DFT results

cubic Ce3PbB (space group No. 221) was studied in DFT-PBE, where its maximum on-site magnetic moment equals 0.61 Bohr magnetons, its Js equals 0.20 T, its absolute value of the spin polarization at EF equals 55 % and its energy of the lowest non-ferromagnetic order relative to the ferromagnetic state equals 15 meV per magnetic atom.
Within PBE+U, monoclinic LiCr2O4 (space group No. 14) is found to have a maximum on-site magnetic moment of 2.22 Bohr magnetons, a Js of 0.85 T, an absolute value of the spin polarization at EF of 100 % and an energy of the lowest non-ferromagnetic order relative to the ferromagnetic state of 43 meV per magnetic atom.
cubic YMnRh2 (space group No. 225) was studied in DFT-r2SCAN, where its maximum on-site magnetic moment equals 4.13 Bohr magnetons, its Js equals 0.81 T, its absolute value of the spin polarization at EF equals 15 % and its energy of the lowest non-ferromagnetic order relative to the ferromagnetic state equals 39 meV per magnetic atom.
MnO2 (space group R-3m) was studied in DFT-r2SCAN, where its maximum on-site magnetic moment equals 2.58 Bohr magnetons, its Js equals 1.06 T and its energy of the lowest non-ferromagnetic order relative to the ferromagnetic state equals 0.0 meV per magnetic atom. Measurements on MnO2 (rutile, P42/mnm) find an ordered moment of 2.34 μB (for Mn, neutron scattering).
Within DFT-r2SCAN, rhombohedral Eu2O3 (space group No. 167) is found to have a maximum on-site magnetic moment of 5.95 Bohr magnetons, a Js of 1.80 T and an energy of the lowest non-ferromagnetic order relative to the ferromagnetic state of 6 meV per magnetic atom.
Within DFT-r2SCAN, cubic Re6Co16Si7 (space group No. 225) (remark: the magnetic order is undecided) is found to have a maximum on-site magnetic moment of 1.29 Bohr magnetons, a Js of 0.58 T and an absolute value of the spin polarization at EF of 62 %.
Within DFT-r2SCAN, monoclinic Na2RuTaO6 (space group No. 14) is found to have a maximum on-site magnetic moment of 1.35 Bohr magnetons, a Js of 0.00 T and an energy of the lowest non-ferromagnetic order relative to the ferromagnetic state of -173.8 meV per magnetic atom.
Within DFT-r2SCAN, orthorhombic MgScVO4 (space group No. 74) is found to have a maximum on-site magnetic moment of 1.52 Bohr magnetons and a Js of 0.00 T.
VMoCr2Ge (space group Amm2) was studied in DFT-r2SCAN, where its maximum on-site magnetic moment equals 2.14 Bohr magnetons, its Js equals 0.00 T, its absolute value of the spin polarization at EF equals 0.0 % and its energy of the lowest non-ferromagnetic order relative to the ferromagnetic state equals -65 meV per magnetic atom.
monoclinic CrFeB8 (space group No. 14) was studied in DFT-PBE, where its maximum on-site magnetic moment equals 0.53 Bohr magnetons, its Js equals 0.00 T, its absolute value of the spin polarization at EF equals 0.0 % and its energy of the lowest non-ferromagnetic order relative to the ferromagnetic state equals -3.2 meV per magnetic atom.
Y12Ni5Pd2 (space group Imm2) was studied in DFT-r2SCAN, where its maximum on-site magnetic moment equals 0.10 Bohr magnetons, its Js equals 0.09 T, its absolute value of the spin polarization at EF equals 4 % and its energy of the lowest non-ferromagnetic order relative to the ferromagnetic state equals 4.2 meV per magnetic atom.
orthorhombic ZnMnSe2 (space group No. 33) was studied in r²SCAN+rVV10, where its maximum on-site magnetic moment equals 4.23 Bohr magnetons, its Js equals 0.00 T and its energy of the lowest non-ferromagnetic order relative to the ferromagnetic state equals -82 meV per magnetic atom.
Within DFT-PBE, tetragonal TiTa2O6 (space group No. 136) is found to have a maximum on-site magnetic moment of 0.67 Bohr magnetons, a Js of 0.00 T, an absolute value of the spin polarization at EF of 0.0 % and an energy of the lowest non-ferromagnetic order relative to the ferromagnetic state of -20 meV per magnetic atom.
monoclinic K2LiVCl6 (space group No. 12) was studied in r²SCAN+U+rVV10, where its maximum on-site magnetic moment equals 1.74 Bohr magnetons, its Js equals 0.00 T and its energy of the lowest non-ferromagnetic order relative to the ferromagnetic state equals -1 meV per magnetic atom.
Within DFT-r2SCAN, V2(BO3)(CO3) (space group P2/c) is found to have a maximum on-site magnetic moment of 2.05 Bohr magnetons, a Js of 0.63 T, an absolute value of the spin polarization at EF of 100 % and an energy of the lowest non-ferromagnetic order relative to the ferromagnetic state of 3 meV per magnetic atom.
La2MnFeO6 (space group P21/c) was studied in r²SCAN+U, where its maximum on-site magnetic moment equals 3.92 Bohr magnetons, its Js equals 0.00 T and its energy of the lowest non-ferromagnetic order relative to the ferromagnetic state equals -72 meV per magnetic atom.